Experimentally, unstrained InS (Pnnm) has a band gap of 1.9 eV (single crystal, 300 K, optical measurements). HSE06@PBE gives hexagonal InS in P63/mmc (on the lattice of InSe) a computed band gap of 1.10 eV. PBE predicts that kappa-AlCo3C in Pm-3m (on the lattice of MgCo3C) has a max. atomic spin moment m_s of 0.000 Bohr magnetons.